First-principles data

r2SCAN+U predicts that K₄MnMo₃O₁₂ (P1) has a volume of 17.6 Å³/atom.
r²SCAN gives BaSrSi₂O₆ (C2/c) a volume of 14.4 Å³/atom.
HSE predicts that Na2ZrSi2O7 (P-1) has a volume of 12.7 Å³/atom.
GGA-PBE predicts that K₂ZrF₆ (C2/c) has a volume of 15.3 Å³/atom. When it is measured, the volume is 14.49 Å³/atom (295 K, diffraction).
r²SCAN gives Sc3Ni2AgAl3 (P-62m) a volume of 16.7 Å³/atom.
r2SCAN+rVV10 predicts that LuBi₃O₆ (R3) has a volume of 15.3 Å³/atom.
r2SCAN+rVV10 predicts that Fr₂Se₂ (P-62m) has a volume of 45.3 Å³/atom.
HSEsol gives chalcopyrite LiInSe2 (I-42d) a volume of 25.5 Å³/atom.
GGA-PBE predicts that K₃NaBe₂F₈ (P-3m1) has a volume of 14.8 Å³/atom.
r²SCAN predicts that LaRh₄Ge (P-6m2) has a volume of 17.5 Å³/atom.
r²SCAN gives SrMn₂O₄ (I4₁/a) a volume of 12.4 Å³/atom.
GGA-PBE predicts that TmNi₂Al₃ (P6/mmm) has a volume of 15.7 Å³/atom.
r2SCAN+rVV10 gives U₃CuSb₅ (P6₃/mcm) a volume of 24.7 Å³/atom.
r²SCAN gives Na₂Ni₂O₄I (Cm) a volume of 15.1 Å³/atom.
HSE gives CsScO₂ (P6₃/mmc) a volume of 16.0 Å³/atom.
r2SCAN+rVV10 gives RaCa2Bi2 (Pnma) a volume of 41.8 Å³/atom.
r²SCAN predicts that GeV₄S₈ (F-43m) has a volume of 18.1 Å³/atom.
r2SCAN+rVV10 predicts that Tl₅O₄F₂ (C2/m) has a volume of 18.7 Å³/atom.
GGA-PBE gives TiFe₅Si₄ (Immm) a volume of 10.9 Å³/atom.
GGA-PBE predicts that V2B (I4/m) (no spin) has a volume of 10.6 Å³/atom.
r²SCAN gives Re₂O₅F (Cmmm) a volume of 13.6 Å³/atom.
r²SCAN gives PrPtH₅ (Pmc2₁) a volume of 10.1 Å³/atom.
r2SCAN+rVV10 gives RbAg2VSe4 (Pma2) a volume of 30.4 Å³/atom.
r2SCAN+D4 predicts that SiNF (Pca2₁) has a volume of 11.4 Å³/atom.
r²SCAN predicts that KCu₂P (R-3m) has a volume of 24.6 Å³/atom.
r2SCAN+rVV10 predicts that Ag₂UCl₆ (P321) has a volume of 21.9 Å³/atom.
r2SCAN+rVV10 gives PbBi2O4 (Cmcm) a volume of 17.4 Å³/atom.
r²SCAN predicts that ThUO2N2 (R-3m) has a volume of 13.6 Å³/atom.
r2SCAN+U gives Ba₂NiAsO₆ (R-3m) a volume of 13.0 Å³/atom.
r²SCAN predicts that K5ZnAs2Br (P3m1) has a volume of 36.0 Å³/atom.
GGA-PBEsol predicts that Zr2CuAs2 (P63/mmc) has a volume of 17.5 Å³/atom.
r²SCAN predicts that Ba₄CrCoAs₄ (P-1) has a volume of 30.3 Å³/atom.